First-principles data

We ran SOGGA on the neutral Se vacancy (V_Se) (site 1 of 2) in SnSSe (No. 160) (24-atom cell, from the pure elements) (remark: doubtful: it includes the strain energy of another functional's geometry) and found that its formation energy E_f is 1.21 eV.

We ran HSE12s on Ti3MoC3(0 0 1) (No. 63) (4.3 Å film) (remark: doubtful) and found that its calculated lowest direct band-gap energy E_dir is 0.510 eV.

When KGdS2 (R-3m) is calculated with DD-RSH-CAM, the maximum local spin moment is 7.055 μB.

When Ba2SeH2(10-11) (No. 164) (17.3 Å film) is calculated with TPSS, the E_vac − E_VBM is 2.92 eV.

When NaB6C (Amm2) is calculated with r2SCAN, the calculated E_g is 1.69 eV.

We ran HSE06 on Sc3Ag2Ga4(0 0 1) (No. 12) (7.3 Å film) and found that its workfunction is 4.26 eV.

When Ba substituting for Sr (Ba_Sr) in SrSnO3 (No. 74) (1 in 6) is calculated with r2SCAN, the substitutional energy is 0.18 eV.

When SrAsP2 (No. 2) is calculated with HSE06, the G_VRH is 27.29 GPa, the Hill Young's modulus E_H is 68.66 GPa, the ν (Hill average) is 0.258, the longitudinal sound speed in the polycrystalline material is 4.594 km/s, the transverse acoustic velocity v_T in polycrystalline form is 2.623 km/s and the θ_D from elastic constants is 303.0 K.

When Ga substituting for In (next to 3 Ag and 9 In) in Ag3In4Sn (P3m1) (1 in 16) is calculated with MACE-MPA-0 (machine-learned potential), the substitutional energy is 0.02 eV.

We ran PBEsol on Fe (P6/mmm) and found that its magnetization M is 0.00 μB per atom. As measured, Fe (bcc, Im-3m) has a saturation moment per atom of 2.2 μB.

We ran PBEsol on InAl4N5 (No. 82) and found that its lowest optical-branch frequency at the BZ center (negative for an imaginary mode) is 196.6 1/cm.

When the neutral Ge vacancy (V_Ge) (site 1 of 5) in Sn2Ge5Se2Te5 (No. 8) (42-atom cell) is calculated with r2SCAN, the calculated widest DOS gap near the Fermi level E_F is 0.667 eV and the calculated E_LUMO − E_HOMO is 0.000 eV.

We ran PET-OMat-S (machine-learned potential) on Ca substituting for Y (Ca_Y) in Y2Rh3Ge (No. 166) (1 in 8) and found that its substitutional energy is 0.74 eV.

We ran HLE17 on a neutral Cl interstitial (Cl_i) in haydeeite (MgH6Cu3O6Cl2) (36-atom cell) (remark: doubtful: the moment doesn't fit the electron count, so bands are partly filled on this k-mesh) and found that its net spin magnetisation per cell is 5.429 μB and its maximum local spin moment is 0.523 μB.

When FeZn2 (No. 139) is calculated with r2SCAN, the atomic volume is 13.1 Å³/atom.

We ran r2SCAN on Pb substituting for Si (Pb_Si) in tetragonal SiS2 (No. 122) (25% Pb) (remark: doubtful) and found that its calculated widest DOS gap near the Fermi level E_F is 1.696 eV.

We ran MACE-MPA-0 (machine-learned potential) on Zn4Al3InN4O4 (P1) and found that its G_VRH is 66.96 GPa, its Hill Young's modulus E_H is 174.1 GPa, its max. Γ phonon freq. (computed cell) is 729.1 1/cm, its E_mix (ref. ZnAlNO and ZnInNO, both Pca21) is 14.91 meV per atom, its ν (Hill average) is 0.300 and its longitudinal sound speed in the polycrystalline material is 6.864 km/s.

We ran optB86b-vdW on Sn substituting for Zr (Sn_Zr) (site 1 of 3) in Zr3SSe5 (No. 156) (1 in 12) and found that its calculated E_LUMO − E_HOMO is 0.000 eV.

We ran LDA on the neutral Ge vacancy (V_Ge) (9-fold site) in Ca3Pt2Ge3 (No. 11) (32-atom cell) and found that its N(E) within ~0.4 eV of E_F is 0.507 states/eV per atom.

When NbPtSi (No. 62) is calculated with OFR2 (remark: doubtful: it includes the strain energy of another functional's geometry), the ΔE_f is -0.81 eV atom⁻¹.

We ran r2SCAN on a neutral Ga-on-P antisite (Ga_P) (site 2 of 2) in Ga2NP (No. 8) (32-atom cell) and found that its average nearest-neighbor outward relaxation at the defect site is 0.028 Å and its maximum host-atom displacement is 0.409 Å.

When a (010) slab of CrIrNi (about 8 Å thick (on the ordered crystal's own axes), with W for the outermost Cr) is calculated with PBEsol, the average nearest-neighbor distance is 2.517 Å, the vertical height h between the lowest and highest atoms is 6.310 Å and the distance from a substituted site to the nearest host atom in the film is 2.554 Å.

We ran MS1 on NbPtAu(0 0 1) (No. 63) (11.6 Å film) and found that its calculated E_g is 0.00 eV.

When Hg substituting for Al (Hg_Al) in α2-Ti3Al (1 in 12) is calculated with LDA (remark: doubtful: it includes the strain energy of another functional's geometry), the substitutional energy is 0.72 eV.

When Y6LuGaO (No. 216) is calculated with SevenNet-l3i5 (machine-learned potential), the ΔE_f is -0.77 eV atom⁻¹.

When MgHf2Ir3 (P4/mmm) is calculated with PBEsol (remark: doubtful), the N(E) within ~0.2 eV of E_F is 0.456 states/eV per atom.

We ran PBEsol on Sn3AsTe2 (No. 12) and found that its calculated E_g is 0.00 eV.

When Au2PdSn(1 0 0) (No. 119) (8.2 Å film) is calculated with r2SCAN, the workfunction is 4.71 eV.

When Ba4SbBr5(0 1 0) (No. 12) (7.4 Å film) is calculated with PBEsol, the E_vac − E_VBM is 3.12 eV.

When the neutral Li interstitial (Li_i) in YF3 (No. 165) (24-atom cell, F-rich) is calculated with PBEsol, the formation energy E_f is 2.37 eV.

We ran r2SCAN on VPt5Ni6(0 0 1) (No. 71) (16.9 Å film) and found that its surface energy γ is 2.10 J/m2.

We ran r2SCAN on BaLu2NiO5 (Immm) and found that its atomic volume is 13.2 Å³/atom. Experiment gives BaLu2NiO5 (Pnma) a volume of 13.13 Å³/atom (diffraction).